[r2SCAN+rVV10] K2AuAsI6 (space group R3): volume per atom = 39 Å^3/atom
[r2SCAN] NbFeGa (space group Imma): volume per atom = 14 Å^3/atom
[r2SCAN] La2Cu3Ga2 (space group C2/m): volume per atom = 21 Å^3/atom
[r2SCAN+rVV10] Fr2SnPoS2 (space group C2/m): volume per atom = 41 Å^3/atom
[r2SCAN] YSe (yttrium monoselenide) (space group P-6m2): volume per atom = 25 Å^3/atom [measured: YSe (Fm-3m): volume = 23.76 Å³/atom (diffraction)]
[r2SCAN+rVV10] Pu2LaRb3Se6 (space group C2/m): volume per atom = 32 Å^3/atom
[r2SCAN] YHfIn6 (space group P4/mmm): volume per atom = 23 Å^3/atom
[r2SCAN+rVV10] ordered RhTeBr0.5Cl0.5 (space group Cm): volume per atom = 24 Å^3/atom
[r2SCAN] Pd3Ag2Sb2 (space group R-3m): volume per atom = 18 Å^3/atom
[r2SCAN] Cu2La3 (space group I4/mmm): volume per atom = 27 Å^3/atom
[r2SCAN] PtHf2N (space group Cmcm): volume per atom = 15 Å^3/atom
[r2SCAN+U] PtNiBa2O6 (space group Fm-3m): volume per atom = 13 Å^3/atom
[r2SCAN] In4Sn (space group C2/m): volume per atom = 27 Å^3/atom
[r2SCAN] PdTaGe (space group Pnma): volume per atom = 16 Å^3/atom
[r2SCAN] RuScGe (space group Pnma): volume per atom = 17 Å^3/atom
[r2SCAN] NbTi2 (space group I4/mmm): volume per atom = 18 Å^3/atom